When BaVO$_{2}$S [P4/mmm, No. 123] is calculated with DFT-PBEsol, the magnetic moment is 0.07 μB per atom. When VS [Fm$\bar{3}$m, No. 225] is calculated with DFT-PBEsol (remark: not the ground state), the magnetic moment is 0.79 μB per atom. We ran PBE+D3(BJ) on Mo$_{2}$V$_{2}$S$_{7}$Se [Pm, No. 6] (-2% axial strain in the [001] direction) and found that its magnetic moment is 0.12 μB per atom. We ran PBE+D3(BJ) on MoVS4 [P-6m2] (+0.5% biaxial strain in the (0001) plane) and found that its magnetic moment is 0.13 μB per atom. When CrGeO$_{4}$ [Cmmm, No. 65] is calculated with revPBE, the magnetic moment is 0.33 μB per atom. When PdV$_{2}$O$_{6}$ [R3, No. 146] is calculated with PBE+U, the magnetic moment is 0.07 μB per atom. When AlB2-type HoB$_{2}$ (+2% (0001) biaxial strain) is calculated with DFT-PBE, the magnetic moment is 1.26 μB per atom. Experiment gives HoB2 (P6/mmm) a net moment of 3 μB/atom (in a field of 5 T, at 2 K, by magnetisation, on a single crystal). When VMnZn$_{6}$ [P4/mmm, No. 123] is calculated with DFT-PBEsol (remark: doubtful), the magnetic moment is 0.20 μB per atom.